DFT results

Co2NiPd3 in P3m1, #156 was studied in LDA (remark: doubtful: it includes the strain energy of another functional's geometry), where its formation energy equals 0.1 eV per atom.
Ti6O in P-31m, #162 (biaxially strained by -3.6% in the (11-20) plane, cell otherwise fixed) was studied in HSE06, where its calculated band gap equals 0.0 eV.
CaNb2O6 in Pbcn was studied in B3PW91, where its calculated band gap equals 5.6 eV.
Ca3SiO in Pnma, #62 (external pressure of 4.5 GPa) was studied in evGW0@r2SCAN, where its calculated smallest direct gap equals 0.754 eV. Measurements on Ca3SiO (Pnma) at ambient pressure find a band gap of 0.87 eV (powder, diffuse reflectance).
Within PBEsol, Lu2BiO2 in I4/mmm, #139 (external pressure of 16 GPa) is found to have a density of states within about 0.2 eV of the Fermi level of 0.106 states/eV per atom.
PbGe5 in P21/m, #11 was studied in MACE-MPA-0 (machine-learned potential), where its volume equals 26 Å³ per atom.
CsFeF6 in R-3, #148 was studied in HSE06, where its magnetic moment equals 0.4 μB per atom.
Mg2CdAuZn4 in Pm, #6 was studied in PET-MAD-S 1.6 (machine-learned potential), where its volume equals 18 Å³ per atom.